compound & space group & system & theory & remark & result & observed \\
\hline
LiTaN$_{2}$ & R$\bar{3}$m & - & PBE & - & hole effective mass m$_{h}$* harmonically averaged over directions 0.360 m_e & - \\
CuMn$_{4}$AlSe$_{8}$ & F$\bar{4}$3m & - & LDA & - & mean atomic volume 19.7 Å³ per atom & - \\
Li$_{9}$Ge$_{4}$ & P6$_{3}$/mmc & - & PBE & - & mean atomic volume 15.9 Å³ per atom & Li9Ge4 (Cmcm): volume 16.61 Å³/atom (diffraction) \\
GeSiN$_{2}$O & Cm & biaxially strained by -0.5% in the (001) plane & PBE & - & a 10.22 Å; cell length b 2.991 Å; unit cell dimension c 4.830 Å; ρ$_{calc}$ 3.663 g/cm³; average distance from each atom to its closest neighbor 1.711 Å; distance from nitrogen to the closest atom in its first coordination shell 1.749 Å & - \\
Ca$_{2}$BiTaO$_{6}$ & Pmm2 & - & PBEsol & doubtful & hole effective mass m$_{h}$* harmonically averaged over directions 1.214 m_e & - \\
Si$_{5}$GeP$_{8}$ & Pm & - & PBE & - & distance from germanium to the closest atom in its first coordination shell 2.347 Å; maximum distance from Ge to its first-shell neighbors 2.411 Å & - \\
GeSb$_{2}$Se$_{2}$Te$_{2}$ & - & two-dimensional crystal, uniaxial ΔL/L$_{0}$ = -2% along the in-plane direction orthogonal to a shortest lattice vector & rVV10 & doubtful & CBM depth below vacuum 4.12 eV & - \\
W$_{2}$Mo$_{2}$Se$_{7}$Te & P3m1 & - & LDA & - & electron effective mass m* 0.52 m_e & - \\
Sr2NbZrO6 & P4/mmm & - & MACE-MPA-0 (machine-learned potential) & - & mean atomic volume 14.2 Å³ per atom & - \\
Hf$_{2}$N & P4$_{2}$/mnm & +3% strain applied along the [001] axis & r2SCAN & - & electronic DOS in a window of about ±0.2 eV centered on the Fermi energy 0.422 states/eV per atom & - \\
SiGe & R3m & biaxially strained by +0.5% in the (11$\bar{2}$0) plane & PET-OMat-S (machine-learned potential) & - & total energy per atom referenced to zero strain 0.541 meV atom⁻¹; average of the two in-plane principal stresses (tension taken as positive) 0.810 GPa & - \\
TaNbC2 & P-6m2 & -0.8% biaxial strain in the (0001) plane & LDA & without LO-TO splitting & highest phonon wavenumber at q = 0 (without LO–TO splitting) 697 cm-1 & - \\
Cd$_{3}$Se$_{2}$Te & P$\bar{3}$m1 & - & r2SCAN & - & ρ$_{calc}$ 6.978 g/cm³; average distance from each atom to its closest neighbor 2.887 Å; a 4.103 Å; unit cell dimension c 10.16 Å; mean distance between the cadmium site and the 6 closest atoms 2.914 Å & - \\
SnZr2N4 & Imma & - & PET-MAD-S 1.6 (machine-learned potential) & - & arithmetic mean of the Voigt and Reuss shear moduli 88.68 GPa; E$_{Hill}$ 233.2 GPa; ν$_{VRH}$ 0.315; polycrystalline longitudinal sound velocity 7.217 km s⁻¹; polycrystalline transverse sound velocity 3.750 km s⁻¹; elastic-constant Debye temperature T$_{D}$ 525.6 K & - \\
wurtzite InP & - & -3% biaxial strain in (11$\bar{2}$0), no Poisson relaxation & Vashishta (force field) & - & total energy per atom referenced to zero strain 21.63 meV atom⁻¹; average of the two in-plane principal stresses (tension taken as positive) -4.668 GPa & - \\
In2YAlN4 & P3m1 & - & HSEsol & - & computed band gap 1.61 eV & - \\
B2 LuMg & Pm$\bar{3}$m & - & PBE+D3(BJ) & - & electronic DOS in a window of about ±0.2 eV centered on the Fermi energy 1.081 states/eV per atom; ⟨v$_{F}$⟩ 3.739 10⁵ m/s & - \\
In$_{2}$TeSe & R3m & - & PBE+D3(BJ) & - & elastic stiffness c44 9.97 GPa; ν$_{VRH}$ 0.276 & - \\
Ga4AlPAs4 & Cm & - & PBEsol & - & hole effective mass m$_{h}$* harmonically averaged over directions 0.135 m_e & - \\
Au2Pb & Fd-3m & -1% biaxial strain in the (001) plane & EAM (force field) & - & lowest zone-centre optic mode frequency (negative when imaginary) 44.97 cm-1 & - \\
ScTi$_{6}$Nb & P$\bar{6}$m2 & +3% [1$\bar{1}$00]/[0001] shear strain & MACE-MPA-0 (machine-learned potential) & - & total energy per atom referenced to zero strain 1.581 meV atom⁻¹; τ 0.944 GPa & - \\
Ni3TeO6 & R3 & -1% biaxial strain in the (0001) plane & MACE-MPA-0 (machine-learned potential) & - & mean atomic volume 10.6 Å³ per atom & unstrained Ni3TeO6 (R3): volume 10.34 Å³/atom (diffraction) \\
MnFeNi6 & P4/mmm & - & LDA & - & electronic DOS in a window of about ±0.2 eV centered on the Fermi energy 0.903 states/eV per atom; spin polarisation near the Fermi level -17.16 %; highest spin moment of any atom 2.953 Bohr magnetons & - \\
In$_{4}$As$_{3}$Sb & Cm & - & r2SCAN+D4 & - & mean atomic volume 29.8 Å³ per atom & - \\